DFT results

Task: estimate the revPBE result for cubic barium difluoride (#225).
Answer: C33 80.3 GPa, C44 20.4 GPa and C66 20.4 GPa
Experimentally, it has a C44 of 25.35 GPa (cubic, single crystal, 298 K).

Q: What does LAK give for greenockite (cadmium(II) sulfide)?
A: The C33 is 87.4 GPa, the C44 is 17.6 GPa and the C66 is 16.4 GPa.
As measured, CdS (P63mc) has a C33 of 93.79 GPa (hexagonal, single crystal), a C44 of 14.9 GPa (hexagonal, single crystal, constant electric field) and a C66 of 16.3 GPa (wurtzite, single crystal).

Task: estimate the r2SCAN0 result for α-zirconium (#194).
Answer: C33 172 GPa, C44 56.8 GPa and C66 58.0 GPa
Measurements on Zr (P63/mmc) find a C33 of 164.8 GPa (hcp, single crystal, 298 K), a C44 of 33.4 GPa (experimental value quoted from Landolt-Börnstein) and a C66 of 43.2 GPa (α, single crystal, 73 K).

Task: estimate the r2SCAN+rVV10 result for ilmenite ferrous titanate (#148).
Answer: C33 268 GPa, C44 61.4 GPa and C66 90.0 GPa

Q: What does r2SCAN+D3 give for zirconium tin carbide MAX phase (#194)?
A: The C33 is 256 GPa, the C44 is 101 GPa and the C66 is 88.9 GPa.

Q: What does HSE06+D3 give for pyrochlore Y2Ti2O7 (Fd-3m)?
A: The C33 is 384 GPa, the C44 is 114 GPa and the C66 is 114 GPa.
When it is measured, the C44 is 97.2 GPa (at room temperature, by resonant ultrasound spectroscopy, on a single crystal).

Q: What does vdW-DF2 give for triclinic copper(II) tungstate?
A: The C33 is 150 GPa, the C44 is 61.9 GPa and the C66 is 57.7 GPa.

Task: estimate the r2SCANh result for cubic perovskite potassium tantalum oxide.
Answer: C33 476 GPa, C44 111 GPa and C66 111 GPa
Experiment gives KTaO3 (Pm-3m) a C44 of 109 GPa (at room temperature).

Q: What does vdW-DF2 give for NaCl-type lanthanum monotelluride?
A: The C33 is 113 GPa, the C44 is 8.6 GPa and the C66 is 8.6 GPa.

Q: What does HSEsol give for eulytine (bismuth orthosilicate)?
A: The C33 is 147 GPa, the C44 is 55.6 GPa and the C66 is 55.6 GPa.

Task: estimate the HSE06+D3 result for chalcopyrite copper aluminum sulfide.
Answer: C33 124 GPa, C44 50.4 GPa and C66 50.1 GPa

Task: estimate the rev-vdW-DF2 result for BN (F-43m).
Answer: C33 782 GPa, C44 447 GPa and C66 447 GPa
In the lab, BN (F-43m) shows a C44 of 480 GPa (cubic).

Task: estimate the HSE06 result for tetragonal terbium orthophosphate.
Answer: C33 380 GPa, C44 73.1 GPa and C66 17.2 GPa

Task: estimate the optB88-vdW result for orthorhombic Mg₁₀Si₃O₁₄(OH)₄ (#34).
Answer: C33 272 GPa, C44 86.6 GPa and C66 85.8 GPa

Q: What does HSE06+D3 give for β-silver(I) iodide?
A: The C33 is 45.3 GPa, the C44 is 3.4 GPa and the C66 is 3.4 GPa.
When it is measured, the C33 is 35.4 GPa (β, single crystal, 298 K, constant electric field), the C44 is 3.73 GPa (295 K) and the C66 is 3.99 GPa (wurtzite, 298 K).

Task: estimate the r2SCAN+D3 result for orthorhombic dicalcium cuprate (#71).
Answer: C33 288 GPa, C44 114 GPa and C66 46.6 GPa

Q: What does r2SCAN+D3 give for spinel ZFO (#227)?
A: The C33 is 251 GPa, the C44 is 90.3 GPa and the C66 is 90.3 GPa.
When it is measured, the C44 is 75.9 GPa (single crystal, 0 K, ultrasound velocity).

Q: What does vdW-DF3-opt2 give for goslarite (ZnSO₄·7H₂O)?
A: The C33 is 37.0 GPa, the C44 is 12.5 GPa and the C66 is 19.5 GPa.

Task: estimate the BEEF-vdW result for rock-salt CsF (Fm-3m).
Answer: C33 33.8 GPa, C44 7.2 GPa and C66 7.2 GPa
Experimentally, CsF (Fm-3m) has a C44 of 7.03 GPa (NaCl structure).

Q: What does LAK give for YGG garnet?
A: The C33 is 284 GPa, the C44 is 97.4 GPa and the C66 is 97.4 GPa.
When it is measured, the C44 is 95.5 GPa (garnet).

Task: estimate the r2SCAN+rVV10 result for cubic ytterbium monotelluride (#225).
Answer: C33 121 GPa, C44 22.3 GPa and C66 22.3 GPa

Task: estimate the BEEF-vdW result for hexagonal tungsten tetraboride (#194).
Answer: C33 964 GPa, C44 152 GPa and C66 220 GPa

Task: estimate the optB86b-vdW result for rock-salt nickel monoxide.
Answer: C33 374 GPa, C44 56.6 GPa and C66 56.6 GPa
Experimentally, it has a C44 of 110 GPa.

Q: What does SCAN give for indium(III) arsenide?
A: The C33 is 82.1 GPa, the C44 is 38.1 GPa and the C66 is 38.1 GPa.
In the lab, InAs (F-43m) shows a C44 of 39.6 GPa (single crystal, 300 K).

Task: estimate the BEEF-vdW result for trigonal trimagnesium dibismuthide.
Answer: C33 64.2 GPa, C44 11.5 GPa and C66 15.8 GPa

Q: What does revPBE give for Nb4AlC3 (P63/mmc)?
A: The C33 is 338 GPa, the C44 is 155 GPa and the C66 is 149 GPa.